1. beta-FeSe (space group P4/nmm): BLYP (remark: it relaxed far from the starting structure) enthalpy of formation -0.36 eV per atom [expt.: formation enthalpy -75.3 kJ/mol, or -0.39 eV/atom (298 K)]
2. B1 RbH: vdW-DF3-opt2 enthalpy of formation -0.25 eV per atom [expt.: formation enthalpy -50 kJ/mol (298 K)]
3. D019 Al3Y: vdW-DF-cx enthalpy of formation -0.46 eV per atom [expt.: formation enthalpy -186 kJ/mol (give or take 0.019, at 298 K, by high-temperature Calvet calorimetry)]
4. L21 AlTiCo2: vdW-DF-cx enthalpy of formation -0.63 eV per atom [expt.: formation enthalpy -220 kJ/mol (powder, 298 K, high-temperature direct synthesis calorimetry)]
5. zinc blende HgSe (space group F-43m, No. 216): revPBE enthalpy of formation -0.10 eV per atom [expt.: formation enthalpy -10.4 kcal/mol (298 K)]
6. ZrPd (space group Cmcm): PBE0 enthalpy of formation -0.77 eV per atom [expt.: ZrPd (Cm): formation enthalpy -122.6 kJ/mol (high-temperature mixing calorimetry at 1400 K)]
7. CaSnSiO5 (space group C2/c): SCAN enthalpy of formation -2.75 eV per atom
8. periclase (MgO): optB86b-vdW enthalpy of formation -2.91 eV per atom [expt.: formation enthalpy -602 kJ/mol (298 K)]
9. orthorhombic NiLa3 (space group Pnma, No. 62): r2SCAN+rVV10 enthalpy of formation -0.16 eV per atom [expt.: formation enthalpy -52.1 kJ/mol]
10. columbite-(Mn) (Nb2MnO6): r2SCAN+rVV10 enthalpy of formation -2.80 eV per atom
11. D023 ZrAl3 (space group I4/mmm): revPBE enthalpy of formation -0.48 eV per atom [expt.: formation enthalpy -196 kJ/mol (Knudsen effusion)]
12. cubic TiSrO3: r2SCAN+D4 enthalpy of formation -3.51 eV per atom [expt.: formation enthalpy -3.491 eV/atom (cubic)]
13. CaB4O7 (space group P21/c): BEEF-vdW enthalpy of formation -2.60 eV per atom [expt.: formation enthalpy -3488 kJ/mol (298 K)]
14. Fe2P-type Pt2Ge (space group P-62m, No. 189): HSE06+D3 enthalpy of formation -0.56 eV per atom
15. rock salt CsH (space group Fm-3m, No. 225): AM05 enthalpy of formation -0.14 eV per atom [expt.: formation enthalpy -54.2 kJ/mol (at 298 K, from a table of recommended values)]
16. C15 Al2Y: r²SCAN enthalpy of formation -0.59 eV per atom [expt.: formation enthalpy -160 kJ/mol (give or take 0.026, at 298 K, by high-temperature Calvet calorimetry)]